Computed values

We ran PBEsol+U on spinel ZnGa2O4 (-0.5% uniaxial strain along [111]) and found that its calculated energy band gap is 2.74 eV.
When GeAsSe (space group Pnna, #52) is calculated with BEEF-vdW, the atomic volume is 29.2 Å^3/atom. Measurements on it find a volume of 24.94 Å³/atom (diffraction).
We ran GAM on Cd2SiTe4 (space group I-42m, #121) and found that its ΘD (elastic) is 150.2 K.
We ran DFT (LDA) on LiYPdSn (space group F-43m, #216) and found that its atomic volume is 17.8 Å^3/atom.
When CdHgS2 (space group R3m) (at 3 GPa) is calculated with DFT-PBEsol (remark: without LO-TO splitting), the highest optical phonon frequency at Γ is 311 cm⁻¹.
We ran DFT-PBEsol on MgCa2Pt2 (space group Immm, #71) and found that its atomic volume is 21.5 Å^3/atom.
When MgCuZn2 (space group I-4m2, #119) (on the lattice of MgAgZn2) is calculated with DFT-HSE06, the calculated energy band gap is 0.00 eV.
When GeSbTe3 (space group R-3, #148) is calculated with rVV10, the atomic volume is 33.7 Å^3/atom.
When Ba2GeI6 (space group R-3m) is calculated with optPBE-vdW, the hole conductivity effective mass (directional harmonic mean) is 1.491 mₑ.
When TiZr3SSe7 (space group P3m1, #156) (+1% biaxial strain in the (0001) plane, other dimensions held) is calculated with rVV10, the E_strained − E_unstrained is 1.906 meV per atom and the mean in-plane normal stress in the tension-positive convention is 1.252 GPa.
When PoAlGaSe4 (space group I-4, #82) is calculated with PET-MAD-S 1.6 (machine-learned potential), the softest optical mode frequency at q = 0 (negative if unstable) is 82.81 cm⁻¹.
When HfCo2B2 (space group I4/mmm, #139) is calculated with GAM, the DOS within ~0.2 eV of EF is 0.531 states/eV per atom.
We ran DFT (LDA) on CoPt2Ni (space group P2/m, #10) (+1.2% biaxial strain in the (001) plane) and found that its DOS within ~0.2 eV of EF is 1.315 states/eV per atom, its average Fermi velocity is 2.914 10⁵ m/s, its spin polarization around the Fermi energy is -64.53 %, its largest atomic spin magnetic moment is 1.810 μB, its E_strained − E_unstrained is 5.625 meV per atom and its mean in-plane normal stress in the tension-positive convention is 5.865 GPa.
We ran DFT-PBEsol on Y2Al (space group I4/mcm) and found that its DOS within ~0.2 eV of EF is 1.552 states/eV per atom, its directionally averaged bare plasma frequency is 2.820 eV, its intraband plasma frequency ωp (E ∥ ab) is 2.369 eV, its intraband plasma energy for polarisation parallel to the c axis is 3.555 eV, its direction-averaged resistivity scaling figure of merit (ρ0λ) is 16.57 10⁻¹⁶ Ω m² and its basal-plane ρλ is 19.65 10⁻¹⁶ Ω m².
We ran DFT-PBEsol on CdTiTa (space group P4/nmm) and found that its atomic volume is 18.1 Å^3/atom.
We ran DFT-r2SCAN on Ti4O5 (space group I4/m, #87) (remark: without LO-TO splitting) and found that its highest optical phonon frequency at Γ is 605 cm⁻¹.